Calculated properties

At the MS-B86bl level, GdIr2Ga2 (No. 139) (-2% uniaxial deformation along [001]) shows a calculated electronic band gap of 0.0 eV.
At the HSE06+D3(BJ) level, Sc2AsPSe8 (No. 1) shows a calculated electronic band gap of 0.9 eV.
At the EAM (force field) level, Au4Ag3 (No. 139) shows a bulk modulus K of 125 GPa.
At the HSE06+BSE level, Y2Hf2O7 (C2/m) shows a n(589 nm) with excitonic effects of 1.967.
At the PET-OMAD-S+D3(BJ) (machine-learned potential) level, wurtzite boron arsenide shows an atomic volume of 13 Å3/atom. Experiment gives BAs (F-43m) a volume of 13.63 Å³/atom (diffraction).
At the HSEsol level, Pb4O2F2IBr (No. 35) shows a bulk modulus K of 38 GPa.
According to GGA-PBEsol, TaWMo2 (No. 65) has a ΔEf of -0.1 eV/atom.
According to GGA-PBEsol, Rb3CdH5 (I4/mcm) (+1.6% biaxial strain in the (001) plane) has a static dielectric constant κ of 10.
At the WC level, NbRu3 (No. 166) shows a density of states N(E) averaged over approximately EF ± 0.4 eV of 1.126 states/eV per atom.
At the GGA-PBEsol level, Ag5Sn (No. 155) shows an ab-plane ρ × λ of 12.49 10⁻¹⁶ Ω m², a product of resistivity and electron mean free path along the c direction of 13.49 10⁻¹⁶ Ω m², a ν_VRH of 0.384, a polycrystalline longitudinal elastic wave velocity vl of 3.734 km s⁻¹, a polycrystalline shear wave velocity of 1.619 km s⁻¹ and a Debye temperature from elastic constants of 209.4 K.
At the GGA-PBEsol level, MgCdZnO3 (No. 156) (-1.5% uniaxial deformation along [1-100]) shows a calculated electronic band gap of 0.5 eV.
According to HSE06+D3(BJ), PdSnS4 (No. 12) has a calculated electronic band gap of 1.1 eV.
According to GGA-PBEsol, InAlP2 (P3m1) (+3% biaxial strain in the (0001) plane) has an E(ε) − E(0) of 19.42 meV per atom and an average in-plane stress (tensile positive) of 4.382 GPa.
According to HSE, L12 scandium trialuminide has a density of states N(E) averaged over approximately EF ± 0.4 eV of 0.258 states/eV per atom.
According to PET-OMat-S (machine-learned potential), Mg6AlGe (No. 123) has a lowest zone-center optical phonon frequency (negative if imaginary) of 78.18 1/cm.
According to mBEEF, BaPdAlSi2 (No. 107) has an atomic volume of 21 Å3/atom.
According to DFT-LDA, NaAgF6 (No. 166) (P = 1.5 GPa) has a lowest zone-center optical phonon frequency (negative if imaginary) of -88.38 1/cm.
At the PET-OMat-S (machine-learned potential) level, MgAuSb (No. 216) shows a G_Hill of 16.66 GPa, an aggregate Young's modulus Y (VRH) of 45.90 GPa, a stiffness matrix element C11 of 80.00 GPa, a stiffness matrix element C12 of 53.50 GPa, a stiffness matrix element C44 of 19.42 GPa and a ν_VRH of 0.377.
At the r2SCAN+rVV10 level, LaFBrI (No. 160) (remark: doubtful) shows an electron band mass of 2.43 m_e.
According to SevenNet-0 (machine-learned potential), Bi3O4I (No. 123) has an atomic volume of 20 Å3/atom.
At the r2SCAN+rVV10 level, CuInGa4Se8 (P-42m) shows a ΔEf of -0.6 eV/atom.
At the r2SCAN+SOC level, ZrTiPd2Cu2In2 (No. 115) shows a density of states N(E) averaged over approximately EF ± 0.2 eV of 0.447 states/eV per atom.
According to LDA (VWN), ordered TiSi0.5Ge0.5 (No. 10) (remark: doubtful) has a mean carrier speed at the Fermi energy of 3.329 10⁵ m/s.
According to r²SCAN, Fe5Ga (No. 65) ((001) in-plane biaxial strain of +1.6%) has an atomic volume of 12 Å3/atom.